First-principles data

ThCr2Si2-type As2BaPd2, 3 GPa / hybrid DFT (HSE06) / calculated E_gap 0.00 eV [experiment: As2BaPd2 (I4/mmm) at ambient pressure: band gap 0 eV (a metal, no gap)]